DFT results

At the HSE06@PBE level, orthorhombic BaPbZr2O6 [Amm2] (-3% biaxial strain in the (100) plane) shows a theoretical band gap of 4.85 eV.
At the B3LYP level, rhombohedral indium monoselenide [R3m] (+1.5% biaxial strain in the (0001) plane, other dimensions held) shows a theoretical band gap of 1.01 eV. Experiment gives unstrained InSe (rhombohedral, R3m) a band gap of 1.32 eV (indirect).
According to PBEsol, Ag2SiO3 [Cmcm] has a theoretical band gap of 0.97 eV.
At the r2SCAN+rVV10 level, tetragonal Pb4Al2TaNbO12 [I4/mmm] (remark: doubtful) shows a mean electron mass of 0.44 m_e.
According to PBE, InAlO3 [P63/mmc] (+2% biaxial strain in the (10-10) plane) (remark: doubtful) has a hole mass (harmonic mean over directions) of 1.527 m_e.
According to r2SCAN, orthorhombic VMoGeSi3 [Amm2] (at 4.5 GPa) has a longest distance from Mo to its first shell of neighbours of 2.684 Å and a change in volume of -2.232 %.
According to r2SCAN, rhombohedral Al2AsSb [R3m] has a lowest optical phonon at the zone centre (negative if imaginary) of 61.99 cm⁻¹.
At the PBE level, rhombohedral Si5Ge4Sn [R3m] (+1.6% biaxial strain in the (0001) plane, other dimensions held) shows a density of states within about 0.2 eV of the Fermi level of 0.066 states/eV per atom, an energy relative to the unstrained cell of 5.484 meV/atom and a mean in-plane stress, positive in tension of 2.467 GPa.
According to PBEsol, tetragonal Mn2GaAlGe2 [P4mm] (-2.4% biaxial strain in the (110) plane) has a strain normal to the (110) plane of 2.136 %.
According to PBE+U, orthorhombic Li2CoGe2O6 [Fdd2] has a volume of 12.7 Å³/atom.
According to MACE-MPA-0 (machine-learned potential), cubic SrSnO3 [Pm-3m] has a volume of 13.9 Å³/atom. In the lab, SrSnO3 (Pnma) shows a volume of 13.07 Å³/atom (diffraction).
At the PBEsol level, rhombohedral Ga3Al2N5 [R3m] (+1.5% biaxial strain in the (0001) plane) shows a mean electron mass of 0.20 m_e.